DFT results

Task: estimate the r2SCAN+rVV10 shifted to the HSE06 gap result for triclinic C16H24N6O6S2 (P-1).
Answer: energy at which direct absorption first reaches 1 per micrometre 5.17 eV, calculated absorption edge offset above Eg 0.13 eV, energy at which direct absorption first reaches 10 per micrometre 5.17 eV, 589 nm absorption coefficient due to k-conserving transitions 0.00 per μm and photovoltaic efficiency limit of a 0.5 μm film from direct optical transitions 0.0 %

Q: What does r²SCAN give for tetragonal Ba2Pt3AgGe4 (P-4m2)?
A: The average QTAIM atomic volume of Ba is 23.9 Å^3, the average QTAIM atomic volume of Pt is 24.6 Å^3, the average QTAIM atomic volume of Ag is 19.8 Å^3 and the average QTAIM atomic volume of Ge is 17.8 Å^3.

Q: What does r2SCAN+rVV10 give for monoclinic In2TeSe2 (C2/m)?
A: The average QTAIM atomic volume of In is 19.8 Å^3, the average QTAIM atomic volume of Te is 38.3 Å^3 and the average QTAIM atomic volume of Se is 34.0 Å^3.

Task: estimate the r²SCAN result for YPtGeSi (Cmcm).
Answer: interband ε2 at 3 eV 13 and interband ε2 at 5 eV 8.2

Q: What does r2SCAN+SOC give for tetragonal CsV2OS2 (P4/mmm)?
A: The m_orb(V) for M ∥ c is -0.015 μB and the mL(V) with spins along the a direction is -0.028 μB.

Task: estimate the r²SCAN result for orthorhombic Fe2Rh3Pt2 (Cmmm).
Answer: Re(ε) at 633 nm -19 and imaginary dielectric function ε2(633 nm) 31

Task: estimate the r2SCAN+rVV10 shifted to the HSE06 gap result for monoclinic HBO2 (metaboric acid) (P2_1/c).
Answer: refractive index (589 nm, 36° from c) 1.47, refractive index n along [010] at λ = 589 nm 1.58 and refractive index at 589 nm in a direction 31° from the a axis 1.61
When it is measured, the refractive index is 1.434 (at 589 nm, least principal value).

Q: What does r²SCAN give for tetragonal La2PdAu3Sn4 (P-4m2)?
A: The electric field gradient Vzz at La is 3.93 ×10²¹ V/m², the EFG asymmetry parameter η at the La site is 0.37, the La quadrupolar coupling constant CQ (absolute value) is 19.6 MHz, the highest nuclear quadrupole resonance frequency of lanthanum is 4.14 MHz, the electric field gradient Vzz at Pd is -2.94 ×10²¹ V/m² and the EFG asymmetry parameter η at the Pd site is 0.00.

Q: What does r²SCAN give for monoclinic CaY2ScSe4 (P2/m) (remark: metallic, and in good metals electrons carry most of the heat)?
A: The B/G is 1.76, the longitudinal acoustic velocity is 5.06 km/s, the speed of sound (transverse waves) is 2.88 km/s, the Debye-averaged speed of sound is 3.20 km/s, the ΘD is 333 K and the minimum lattice contribution to the thermal conductivity is 0.74 W/m-K.

Q: What does r²SCAN give for Ba2LaZn6 (P6/mmm)?
A: The Re(ε) at 633 nm is -9.0 and the imaginary dielectric function ε2(633 nm) is 8.6.

Q: What does r²SCAN give for orthorhombic TaRu6Ga5 (Cmmm)?
A: The free-carrier plasma energy without interband screening is 4.51 eV, the unscreened plasma energy (minimum over polarisation directions) is 4.06 eV, the ħω of the lowest plasmon is 21.26 eV, the solar absorptance at zero transmittance is 48 %, the visible transmittance T_vis at a film thickness of 10 nm is 29 % and the width of the photon-energy range with hyperbolic dispersion is 0.00 eV.

Q: What does HSE give for monoclinic Rb2LiTiCl6 (C2/m)?
A: The magnitude of the largest Ti magnetic moment within atomic spheres is 0.81 μB.

Task: estimate the r²SCAN result for orthorhombic Sc2NbRu3 (Cmmm).
Answer: free-carrier plasma energy without interband screening 5.25 eV, unscreened plasma energy (minimum over polarisation directions) 4.69 eV, ħω of the lowest plasmon 11.51 eV, solar absorptance at zero transmittance 44 %, visible transmittance T_vis at a film thickness of 10 nm 17 % and width of the photon-energy range with hyperbolic dispersion 0.00 eV

Q: What does r²SCAN give for orthorhombic La3Cu9Ga2 (Immm)?
A: The interband ε2 at 0.5 eV is 104, the interband ε2 at 0.75 eV is 65, the interband ε2 at 1 eV is 45, the interband ε2 at 1.25 eV is 36, the interband ε2 at 1.5 eV is 28 and the interband ε2 at 2 eV is 17.

Q: What does r²SCAN give for hexagonal Sc4GaC2Sb (P-6m2)?
A: The interband ε2 at 0.5 eV is 7.6, the interband ε2 at 0.75 eV is 22, the interband ε2 at 1 eV is 22, the interband ε2 at 1.25 eV is 22, the interband ε2 at 1.5 eV is 17 and the interband ε2 at 2 eV is 14.

Q: What does r²SCAN give for tetragonal Zr4Pt2O (I4/mmm)?
A: The Re(ε) at 633 nm is 2.4 and the imaginary dielectric function ε2(633 nm) is 18.

Q: What does r²SCAN give for cubic CrMnIrGe (F-43m)?
A: The net magnetic moment μ is 0.42 μ_B/atom.

Q: What does r²SCAN give for monoclinic MnPd8Ga2 (C2/m)?
A: The V/N is 14.8 Å^3/atom.

Q: What does r²SCAN give for monoclinic Mg17Al11Sn (Cm)?
A: The distance between nearest aluminum atoms is 2.67 Å, the nearest-neighbour bond length d(Al–Sn) is 2.80 Å, the nearest-neighbour bond length d(Mg–Al) is 2.85 Å and the distance between nearest magnesium atoms is 3.00 Å.

Q: What does r²SCAN give for monoclinic La4Al13 (C2/m)?
A: The ΔHf is -0.36 eV/atom.

Task: estimate the r2SCAN+U result for Rb2PuTa2O7 (I4/mmm).
Answer: number of electrons in occupied 5d states per Ta atom 2.5, centroid of the occupied Ta 5d PDOS (EF = 0) -7.04 eV, number of electrons in occupied 2p states per O atom 4.9 and centroid of the occupied O 2p PDOS (EF = 0) -5.98 eV

Task: estimate the r²SCAN result for Nb2V3Mo (R-3m).
Answer: ⟨ε2^inter⟩ (800–2500 nm) 44

Q: What does r²SCAN give for orthorhombic Li3NbO4 (trilithium niobate) (Pmn2_1)?
A: The electron effective mass along c is 4.2 mₑ, the electron effective mass along the b axis is 7.0 mₑ and the electron m* (∥ a) is 12 mₑ.

Q: What does r²SCAN give for orthorhombic ThCu6 (Pnma)?
A: The distance between nearest copper atoms is 2.43 Å and the nearest-neighbour bond length d(Th–Cu) is 2.88 Å.

Task: estimate the r²SCAN result for orthorhombic ZrTa14Nb (Cmmm).
Answer: V/N 18.3 Å^3/atom

Task: estimate the r2SCAN+rVV10 result for monoclinic Ba4TeSeS2 (P2/m).
Answer: effective mass of electrons 0.44 mₑ

Task: estimate the r2SCAN+rVV10 result for tetragonal Ag2(NH3)4SO4 (P-42_1c).
Answer: electric field gradient Vzz at Ag -26.0 ×10²¹ V/m², EFG asymmetry parameter η at the Ag site 0.05, electric field gradient Vzz at O 13.2 ×10²¹ V/m², EFG asymmetry parameter η at the O site 0.03, O quadrupolar coupling constant CQ (absolute value) 8.16 MHz and highest nuclear quadrupole resonance frequency of oxygen 2.45 MHz

Q: What does r2SCAN+U give for orthorhombic MgGaMoO4 (Imma)?
A: The largest on-site spin moment (sphere-integrated) is 1.68 μB and the energy change from the most favourable altermagnetic order to the most favourable competing order is -4.0 meV per magnetic atom.

Task: estimate the r2SCAN+rVV10 result for monoclinic ThSe2Cl2 (C2/m).
Answer: energy above the convex hull 31 meV atom⁻¹, cohesive energy per atom 4.77 eV/atom, crystal density 5.21 g cm⁻³ and SOC-corrected formation energy -1.891 eV/atom

Task: estimate the r²SCAN result for LuOs2Si2 (I4/mmm).
Answer: Re(ε) at 633 nm -0.61 and imaginary dielectric function ε2(633 nm) 7.2

Q: What does r2SCAN+rVV10 give for monoclinic Y4PTeSe2 (P2/m)?
A: The N(EF) with SOC is 0.36 per eV per atom.

Task: estimate the r2SCAN+rVV10 result for SrCu2F8 (C2/m).
Answer: effective mass of electrons 2.90 mₑ